Calculations on UFe3B2 (P6/mmm) (+4.5% biaxial strain in the (0001) plane) with CHGNet 0.3.0 (machine-learned potential) yield a volume of 11.1 Å³/atom. When unstrained UFe3B2 (P6/mmm) is measured, the volume is 11.04 Å³/atom (diffraction). Calculations on Sr6Pt2Au (P-31m) (ε_biax = -2.4% in the (0001) plane) with PET-MAD-S 1.6 (machine-learned potential) yield a volume of 38.1 Å³/atom. Calculations on CTe2 (P42/mnm) (pressure: 0.5 GPa) with rVV10 yield a volume of 33.5 Å³/atom. With MACE-MPA-0 (machine-learned potential), we obtain for InSbSe2 (C2/c) a volume of 28.6 Å³/atom. With MACE-MPA-0 (machine-learned potential), we obtain for CaSc2Pt3 (P4/mmm) (uniaxial strain ε = +1.5% along [001]) a volume of 19.2 Å³/atom. Calculations on Sc4RuCo (I422) (at 2 GPa) with r²SCAN yield a volume of 18.8 Å³/atom. With MS1, we obtain for Zn2Al2SiGeO8F2 (C2) a volume of 10.4 Å³/atom. With EAM (force field), we obtain for ordered TaW4.5Mo0.5 (P-3m1) (ε_biax = +1.6% in the (11-20) plane) a volume of 16.5 Å³/atom. With GFN1-xTB (tight binding), we obtain for Ga2AlPAs2 (P3m1) a volume of 22.8 Å³/atom. With GGA-PBEsol, we obtain for GaAlNSb (Pm) a volume of 18.1 Å³/atom. Calculations on Te2PtS6 (C2/m) (uniaxial strain ε = +1.5% along [010]) with r2SCAN+D3(BJ) yield a volume of 23.8 Å³/atom. With GGA-PBEsol, we obtain for Nb2Ti2BiSb (I4mm) a volume of 19.7 Å³/atom. With HISS, we obtain for NiTlTe (C2/m) a volume of 25.2 Å³/atom. With PET-MAD-S 1.6+D3(BJ) (machine-learned potential), we obtain for C6H6N2O4S (Cc) (at 3 GPa) a volume of 8.8 Å³/atom. When C6H6N2O4S (Cc) at ambient pressure is measured, the volume is 10.65 Å³/atom (291 K, diffraction). Calculations on B19 WIr (Pmma) (uniaxial strain ε = -1.2% along [001]) with GGA-PBEsol yield a volume of 14.6 Å³/atom. Experiment gives unstrained WIr (Pmma) a volume of 14.78 Å³/atom (diffraction). With r²SCAN, we obtain for Au8Zn2Al (C2/m) (ε_biax = -2% in the (100) plane) a volume of 16.7 Å³/atom. With BEEF-vdW, we obtain for Rb2NaFeH6 (P-3m1) a volume of 17.7 Å³/atom. Calculations on C14H8N2 (P21) (at 1.5 GPa) with r2SCAN+D3(BJ) (remark: doubtful: this method may have relaxed the cell to another structure than the given one) yield a volume of 9.2 Å³/atom. Experiment gives C14H8N2 (P21) at ambient pressure a volume of 10.79 Å³/atom (173 K, diffraction). Calculations on Sc4PdNi3 (R-3m) (ε_biax = -1% in the (0001) plane) with SOGGA yield a volume of 15.6 Å³/atom. Calculations on AlSe2 (Pa-3) with rev-vdW-DF2 yield a volume of 20.1 Å³/atom. Calculations on TaMnIrNi (Pmmm) with PET-OMat-S (machine-learned potential) yield a volume of 13.8 Å³/atom. With GGA-PBEsol, we obtain for Ta3VCo2 (Fmm2) (uniaxial strain ε = +1.5% along [001]) a volume of 14.5 Å³/atom. With r2SCAN+D3(BJ), we obtain for C9H11ClN2O (P-1) (pressure: 1 GPa) a volume of 9.1 Å³/atom. Experiment gives C9H11ClN2O (P-1) at ambient pressure a volume of 10.41 Å³/atom (293 K, diffraction). With HSE06+D3(BJ), we obtain for C2H9N11O8 (C2/c) (at 2 GPa) a volume of 8.6 Å³/atom. As measured, C2H9N11O8 (C2/c) at ambient pressure has a volume of 9.18 Å³/atom (100 K, diffraction). With HSE, we obtain for MoAl (Pmma) a volume of 15.0 Å³/atom. Calculations on NaGaCl3Br (Cm) (uniaxial strain ε = -3.6% along [010]) with r²SCAN yield a volume of 29.1 Å³/atom. Calculations on ScBiRu2O6 (C2/m) with GGA-PBEsol yield a volume of 11.5 Å³/atom. With r²SCAN, we obtain for In4BP3As2 (Imm2) a volume of 23.4 Å³/atom. Calculations on CsMg2Cd2As3 (Pmmm) with GGA-PBEsol yield a volume of 26.6 Å³/atom. Calculations on ordered PbMg0.5Zn0.5S2 (Pmmm) with SevenNet-0 (machine-learned potential) yield a volume of 22.9 Å³/atom. Calculations on Co3Ni (P-6m2) (ε_biax = +0.5% in the (0001) plane) with LDA yield a volume of 10.1 Å³/atom. Calculations on A15 V3Pt (uniaxial strain ε = -1% along [111]) with GGA-PBEsol yield a volume of 13.5 Å³/atom. Experiment gives unstrained V3Pt (Pm-3n) a volume of 13.95 Å³/atom (diffraction).